[SevenNet-0 (machine-learned potential)] Cu3In2GaSe6 (P-4m2), +1% (001) biaxial strain, out-of-plane dimension fixed: ΔE vs. the undeformed cell = 1.678 meV atom⁻¹, mean in-plane stress (negative in compression) = 1.072 GPa
[GGA-PBE] Al3InSb2As2 (Pmm2) (remark: doubtful: it includes the strain energy of another functional's geometry): formation energy = -0.25 eV atom⁻¹
[r2SCAN+D3(BJ)] Mo2SSe3 (Pmn2_1): longest S bond length in the first coordination shell = 2.407 Å
[GGA-PBEsol] RuCoNi2 (F-43m): theoretical band-gap energy = 0.00 eV
[r²SCAN] HfTi2TaSi4 (Pmmm), at 16 GPa: longest Si bond length in the first coordination shell = 2.887 Å, volume change = -9.408 %
[PET-MAD-S 1.6 (machine-learned potential)] K4Cl3Br (R-3m), +3% (0001) biaxial strain, out-of-plane dimension fixed: ΔE vs. the undeformed cell = 6.781 meV atom⁻¹, mean in-plane stress (negative in compression) = 1.050 GPa
[rev-vdW-DF2] RbKLa2Te4 (C2/m) (remark: doubtful: it includes the strain energy of another functional's geometry): formation energy = -1.50 eV atom⁻¹
[GGA-PBEsol] ScVSi2 (Pmma): N(E) within ~0.2 eV of E_F = 0.887 states/eV per atom
[LAK] CrMnSTe (P3m1) (remark: doubtful: it includes the strain energy of another functional's geometry): formation energy = -0.39 eV atom⁻¹
[PET-OMAD-S (machine-learned potential)] InSbSeTe2, freestanding sheet: formation energy = -0.23 eV atom⁻¹
[MACE-MPA-0 (machine-learned potential)] MgZnSn2O6 (R3), (0001)-plane biaxial strain: +1.2%: ΔE vs. the undeformed cell = 3.420 meV atom⁻¹, mean in-plane stress (negative in compression) = 3.828 GPa
[SevenNet-0 (machine-learned potential)] LiAg3 (I4/mmm), (001)-plane biaxial strain: +1%: ΔE vs. the undeformed cell = 0.440 meV atom⁻¹, mean in-plane stress (negative in compression) = 0.383 GPa
[GGA-PBEsol] NiO (R-3m), shear strain of +3.6% between the [1-100] and [0001] directions: total magnetic moment per atom = 0.00 μB/atom
[HSE06@PBE] TlBr, sheet: EA = 2.27 eV
[r²SCAN] Cd2SbTaAs4 (Pmm2): volume = 28.4 Å^3/atom
[r2SCAN+rVV10] Ga2AlBN2As2 (P3m1): N(E) within ~0.2 eV of E_F = 0.065 states/eV per atom
[SevenNet-l3i5 (machine-learned potential)] NaMgSb (P4/nmm), -3.6% biaxial strain in the (001) plane, other dimensions held: lowest ω_opt(Γ) (< 0 if imaginary) = 66.48 cm⁻¹
[RPBE] VW2N3 (R32), R32 ordering, 58% unlike pairs: N(E) within ~0.4 eV of E_F = 0.491 states/eV per atom
[LDA] Pt8Ga2Te (P4/mmm): N(E) within ~0.4 eV of E_F = 0.444 states/eV per atom
[PBE+D3(BJ)] SbNbTe4 (P-6m2), [1-100] axis strained uniaxially by -1.2%: theoretical band-gap energy = 0.00 eV
[GGA-PBE] TiZrTaV (Pmm2): formation energy = 0.14 eV atom⁻¹
[GGA-PBEsol] SiGe (P3m1), shear strain of +2.25% between the [1-100] and [0001] directions (remark: doubtful: the gap is so narrow that the bands may be inverted): effective mass of electrons = 0.23 m0
[vdW-DF-cx] MnFeCo (P3m1), +0.8% uniaxial strain along [11-20]: theoretical band-gap energy = 0.00 eV
[GGA-PBEsol] MgZnSe2 (Cm) (remark: without LO-TO splitting): highest-frequency Γ mode without LO–TO splitting = 306 cm⁻¹
[HSE06@PBE] Ga2AlN3 (Immm): theoretical smallest direct gap = 2.623 eV; vs experimental value: Ga2AlN3 (alloy, P63mc): band gap = 4.09 eV (film, photoluminescence peak)
[GGA-PBEsol] Si4GeC2Sn (Pm), (100)-plane biaxial strain: +4.5%: N(E) within ~0.2 eV of E_F = 0.239 states/eV per atom
[PBE+D3(BJ)] WSTe (P6_3mc): calculated density = 9.315 g/cc, average distance from each atom to its closest neighbor = 2.522 Å, length of lattice vector a = 3.319 Å, c-axis lattice parameter = 12.84 Å, average distance from the W site to its 6 nearest neighbors = 2.571 Å
[LDA] WSnSi (Cmcm): volume = 16.1 Å^3/atom
[AM05] TaSiC2 (P3m1), +1.5% biaxial strain in the (0001) plane: ΔE vs. the undeformed cell = 6.731 meV atom⁻¹, mean in-plane stress (negative in compression) = 5.939 GPa
[revPBE] GeSiC2 (Pmm2): N(E) within ~0.2 eV of E_F = 0.255 states/eV per atom, ⟨v_F⟩ = 7.599 10⁵ m/s
[GGA-PBE] Co2IrSi6 (Immm): N(E) within ~0.2 eV of E_F = 0.361 states/eV per atom
[PET-OMat-S (machine-learned potential)] NaGa4 (I4/mmm), [001] axis strained uniaxially by +0.5%: volume = 20.8 Å^3/atom; vs experimental value: unstrained NaGa4 (I4/mmm): volume = 20.17 Å³/atom (diffraction)